Calculated properties

alpha-gallia, applied [0001]–[11-20] shear of +0.75%; HSE06+BSE; refractive index at 589 nm with excitons: 2.088; vs expt.: Ga2O3 (R-3c): refractive index = 2.01 (film, 269 nm, at 633 nm, spectroscopic ellipsometry)
AgCuPd7Sn3 [Imm2, #44], constrained to the Ni7AgCuSn3 lattice; BLYP; density of states within about 0.4 eV of the Fermi level: 0.317 states/eV per atom
Co4CuSc5 [P4/mmm, #123]; PBEsol; lattice constant a: 3.065 Å; lattice constant c: 15.90 Å; density: 5.826 g/cm³; mean distance to the nearest neighbour: 2.668 Å
CaMoZr2 [P4/mmm, #123]; AM05; computed band gap: 0.00 eV
NbCoCu4 [F-43m], on the lattice of NbIrCu4; PET-OMat-S (machine-learned potential); longitudinal speed of sound in a polycrystal: 5.021 km/s; transverse speed of sound in a polycrystal: 2.513 km/s; elastic Debye temperature: 357.3 K
Ca2ZrTiN4 [P4mm]; PBEsol; volume: 14.4 Å³ per atom
Cd2Hg2STe3 [P3m1, #156], biaxially strained by +0.5% in the (0001) plane; HSE06; computed band gap: 0.26 eV
Ir2Np [R-3m, #166]; PBEsol; density of states within about 0.4 eV of the Fermi level: 2.167 states/eV per atom; largest spin moment on one atom: 3.030 μB; vs expt.: Ir2Np (cubic Laves phase (MgCu2 type), Fd-3m): ordered moment = 0.6 μB (for Np, neutron diffraction or Mössbauer)
GeHfRu [Pnma, #62], biaxially strained by +1% in the (100) plane; r2SCAN; volume: 16.6 Å³ per atom
CaSiF6 [R-3]; HSE06 (remark: doubtful: the pseudopotential, basis or grid may have caused an error); density: 2.530 g/cm³; vs expt.: CaSiF6 (phase not stated): density = 2.662 g/cm³ (290.7 K)
Co3CuTaTi [R3m, #160]; r2SCAN; volume: 12.4 Å³ per atom
B8 barium monoxide, under 16 GPa; TASK (remark: doubtful); hole mass (harmonic mean over directions): 1.018 m_e
AgBr6Cs2Cu [I4/mmm, #139], biaxially strained by +2% in the (001) plane; r2SCAN; energy relative to the unstrained cell: 3.355 meV/atom; mean in-plane stress, positive in tension: 0.830 GPa
ZnAl2SnN4 [Pm]; PBEsol; transverse speed of sound in a polycrystal: 4.099 km/s; elastic Debye temperature: 595.8 K
Ba4PBiS [I4mm], at 1 GPa; HSE06; computed smallest direct gap: 1.147 eV
CrRh2S4 [Fd-3m, #227]; r2SCAN; formation energy: -0.64 eV per atom
YAuSnS3 [Cmcm]; r2SCAN; lattice constant a: 4.048 Å; lattice constant b: 14.15 Å; lattice constant c: 10.20 Å; density: 5.693 g/cm³; mean distance to the nearest neighbour: 2.519 Å
CsCaSbCl6 [P312], +1% biaxial strain in the (0001) plane, other dimensions held; r2SCAN; onset of strong absorption (10 per μm): 3.919 eV; reflectance at 589 nm: 9.014 %; refractive index at 589 nm: 1.858; extinction coefficient at 589 nm: 0.000; refractive index at 193 nm: 1.498; extinction coefficient at 193 nm: 1.998
Rh3V [Pm-3m, #221], biaxially strained by -1.6% in the (001) plane; MS-PBEl; mean Fermi velocity: 5.185 10⁵ m/s; energy relative to the unstrained cell: 13.00 meV/atom; mean in-plane stress, positive in tension: -8.306 GPa
KSbBr4 [C2/m]; PBEsol+D3; bulk modulus: 23 GPa
Al2Ta2Ti [P4/mbm, #127]; r²SCAN+SOC; volume: 16.7 Å³ per atom
FeV2InN [P4/mmm]; PBEsol; transverse speed of sound in a polycrystal: 3.482 km/s; elastic Debye temperature: 503.7 K
Cu2Ni3Ru [P3m1, #156]; PET-OMat-S (machine-learned potential); shear modulus (Hill average): 83.36 GPa; Young's modulus (Hill average): 218.4 GPa; elastic constant C11: 337.6 GPa; elastic constant C12: 140.9 GPa; elastic constant C13: 111.0 GPa; elastic constant C33: 324.6 GPa
AlFeH6Na [P312, #149], biaxially strained by -0.75% in the (0001) plane; r2SCAN; volume: 8.7 Å³ per atom